DFT results

As measured, Na4FeO4 (P-1) has a volume of 13.48 Å³/atom (diffraction). r2SCAN gives Na4FeO4 [I-4] a mean atomic volume of 14.2 Å³/atom.
Experiment gives Nd2O3 (P321) a volume of 15.35 Å³/atom (diffraction). r2SCAN gives Nd2O3 [P4/mbm] a mean atomic volume of 14.4 Å³/atom.
PBE predicts that Co2HfSi [Fm-3m] has a mean atomic volume of 13.2 Å³/atom.
r2SCAN predicts that V3RuOs2Be2 [C2] has a mean atomic volume of 12.2 Å³/atom.
r2SCAN+rVV10 gives BaRhP [P213] a mean atomic volume of 22.6 Å³/atom.
When RbBiGeS4 (P21/c) is measured, the volume is 27.41 Å³/atom (153 K, diffraction). r2SCAN+rVV10 predicts that RbBiGeS4 [P21/c] has a mean atomic volume of 26.9 Å³/atom.
PBE predicts that MnFe2Ir2Pt [P4/mmm] has a mean atomic volume of 13.6 Å³/atom.
Measurements on Nb3Au2 (I4/mmm) find a volume of 17.34 Å³/atom (diffraction). r2SCAN gives Nb3Au2 [I4/mmm] a mean atomic volume of 17.7 Å³/atom.